DFT results

AgO$_4$Tc [I4$_1$/a], (001) surface, thickness t = 8.3 Å by GGA-PBE -> IP 6.86 eV
corundum-type In$_2$O$_3$ [R-3c], (0001) surface, thickness t = 9.7 Å by PBE+D3(BJ) -> IP 6.50 eV; vs expt.: In2O3 (Ia-3): ionisation energy 8.15 eV
ordered Ga$_{0.5}$Al$_{0.5}$As [P3m1], (11-20) surface, thickness t = 6.0 Å by PBE+D4 -> IP 5.36 eV
S$_2$Sn [I-42d], (110) surface, thickness t = 7.8 Å by r²SCAN -> IP 6.78 eV; vs expt.: S2Sn (P-3m1): ionisation energy 6.44 eV (single crystal, 300 K, slight surface contamination, possible band bending, XPS)
C [Fd-3m], (111) surface, 12.3 Å film, hydrogen-capped by GGA-PBEsol -> IP 3.51 eV
orthorhombic GeN$_2$Zn, (100) surface, thickness t = 5.5 Å by PBE+D3 -> IP 5.42 eV
Al$_5$GaN$_6$ [P31m], (10-10) surface, thickness t = 9.4 Å by PBE0@PBE -> IP 7.14 eV
B4 OZn, (10-10) surface, thickness t = 8.4 Å by GGA-PBEsol -> IP 5.85 eV; vs expt.: ionisation energy 7.82 eV ((10-10) face)
chalcopyrite-type GeP$_2$Zn, (110) surface, thickness t = 5.8 Å by GGA-PBE -> IP 5.35 eV
HInO2 [Pmn21], (100) surface, 6.7 Å film by r²SCAN -> IP 6.91 eV
4H-CdI2 [P63mc], sheet, 1 layer by HSE06@PBE -> IP 6.85 eV
chalcopyrite As$_2$MgSi, (110) surface, thickness t = 10.5 Å by HSEsol -> IP 5.68 eV
AlAsGa$_2$Sb$_2$ [P3m1], (11-20) surface, thickness t = 4.2 Å by GGA-PBEsol -> IP 5.10 eV
2H-SSeW, two-dimensional crystal, 1 monolayer by HSE06@PBE (remark: doubtful) -> IP 5.94 eV
wurtzite CdS, (11-20) surface, thickness t = 8.3 Å by LAK -> IP 6.52 eV; vs expt.: CdS (P63mc): ionisation energy 7.26 eV (photoemission)
Cd$_2$In$_2$O$_5$ [P-3m1], two-dimensional crystal, 2 monolayers by PBE+D4 -> IP 7.85 eV